ZrSi4GeN8 (I-4), -1.6% biaxial strain in the (001) plane | mBJ | theoretical minimum direct band gap 3.707 eV
MgSO (R3) | PBE+D3(BJ) | theoretical minimum direct band gap 2.127 eV
Ti2Sn3S5Se5 (P3m1), +1.5% biaxial strain in the (0001) plane | PBE+D3(BJ) (remark: doubtful: the gap is so narrow that the bands may be crossed or inverted) | theoretical minimum direct band gap 0.078 eV
CaZnO2 (P3m1), +2% biaxial strain in the (0001) plane | DFT (PBEsol) | theoretical minimum direct band gap 2.165 eV
ordered In$_{0.5}$Sc$_{0.5}$N (#115) | GW (G₀W₀@PBE) | theoretical minimum direct band gap 2.721 eV
Na$_{2}$PtO$_{2}$ (#71), +1.5% uniaxial strain along [001] | r2SCAN meta-GGA | theoretical minimum direct band gap 2.310 eV
zinc-blende CdSe (#216) | HSE06@PBE | theoretical minimum direct band gap 1.373 eV; vs experimental value: band gap 1.7 eV (zincblende, 300 K)
Sc$_{2}$BiAlO$_{6}$ (#146), -2% uniaxial strain along [0001] | DFT (PBEsol) | theoretical minimum direct band gap 2.456 eV
Au$_{4}$O$_{3}$S$_{3}$ (#5) | vdW-DF-C09 | theoretical minimum direct band gap 0.603 eV
Hf2ZrTiO8 (P2/m), +1% uniaxial strain along [001] | HSE06 hybrid DFT | theoretical minimum direct band gap 3.974 eV
tetragonal ZrOS, -1.5% biaxial strain in the (001) plane | GW (G₀W₀@PBE) | theoretical minimum direct band gap 1.505 eV
tetragonal PbO, +2.25% biaxial strain in the (001) plane, other dimensions held | PBE0@PBE | theoretical minimum direct band gap 3.872 eV; vs experimental value: unstrained PbO (P4/nmm): smallest direct gap 2.84 eV (300 K, optical absorption)